Computed values

G0W0 with the Bethe-Salpeter equation (from r²SCAN) gives Al2ZnO4 spinel a calculated optical gap E_opt from G_0W_0 plus the Bethe-Salpeter equation of 6.77 eV, a lowest zero-momentum exciton energy EX (G0W0/BSE) of 6.79 eV and a calculated binding energy of the exciton associated with the optical gap of 0.44 eV.

r²SCAN+rVV10 gives the V2Zr3As3 (001) surface (space group P4/nmm) a surface formation energy of 0.8 J/m2.

VASP (PBE, rigid bands) predicts that CN|Si1Ge2Si1|H at +0.5% strain with 4×10¹² electrons per cm² has a Stark-effect gap shift ΔEg of -64 meV, a VG of -2.70 V and a capacitance equivalent thickness of 1.95 nm.

r²SCAN+rVV10 gives the NiLaSbO6 (2-1-12) surface (space group P312) a semilocal ionisation potential IP = E_vac − EV of 6.94 eV and a semi-local DFT electron affinity (EA) of 5.23 eV.

VASP (PBEsol with hybrid band edges) gives Si with 10% Ge, doped with 10^18.1 cm⁻³ Ga, grown at 575 °C (remark: in holes, at the solubility limit) a doping limit in cm⁻³ (log10) of 18.55.

r2SCAN meta-GGA predicts that PtLi2Si3 (space group P-6m2) has a density of 5.48 g/cc, an energy relative to the most stable decomposition products of 174 meV atom⁻¹, a cohesive energy (E_coh) of 4.16 eV/atom and an electronic DOS g(EF) of 0.15 per eV per atom.

r²SCAN+rVV10 predicts that TlGeI3 (space group Pnma) has a magnetic moment of 0.0 μB per atom.

r²SCAN+rVV10 predicts that IrCoK2S4 (space group P2/m) has a mean atomic volume of 19 Å³/atom.

r²SCAN, of the electrons alone, at long wavelengths gives LuNaO2 (space group I41/amd) an optical index n of 1.888 and a birefringence of 0.014.

r2SCAN meta-GGA gives cubic BaF2 an incompressibility of 61 GPa. In experiments on BaF2 (Fm-3m), the bulk modulus is 57.6 GPa.

r²SCAN+rVV10 gives InScBaSe4 (space group Pnma) a density of 5.55 g/cc, an energy relative to the most stable decomposition products of 28 meV atom⁻¹ and a cohesive energy (E_coh) of 4.51 eV/atom.

Our DFT code (PBEsol) predicts that Si: silicon with 3 C, 1 O and 1 H added, in charge state −1, structure 9bdbd8 has an E_rel (start = 0) of -2.12 eV.

an estimate of Eu²⁺'s light (r²SCAN+U ΔSCF and a learned potential's force constants, scaled to measurement) predicts that AlNaK4S4 (space group I222) has an estimated Eu²⁺ 5d–4f emission energy of 1.88 eV.

r²SCAN+rVV10 predicts that the ZrHfYb2Sb2 (001) surface (space group P-4m2) has a work function Φ of 2.6 eV.

HSE06+D3 predicts that B3 AlAs has a calculated direct band gap of 3.16 eV, a density of 3.82 g/cc and an energy relative to the most stable decomposition products of -547 meV atom⁻¹. When it is measured, the smallest direct gap is 3.1 eV and the density is 3.76 g/cm³ (cubic, 300 K).

G0W0@r²SCAN, with the vacuum from r²SCAN predicts that the (100) surface of BaAlO(BO3) (space group C2/c) has an E_vac − E_VBM at the G0W0 level of 7.92 eV and an EA (G0W0) of 0.25 eV.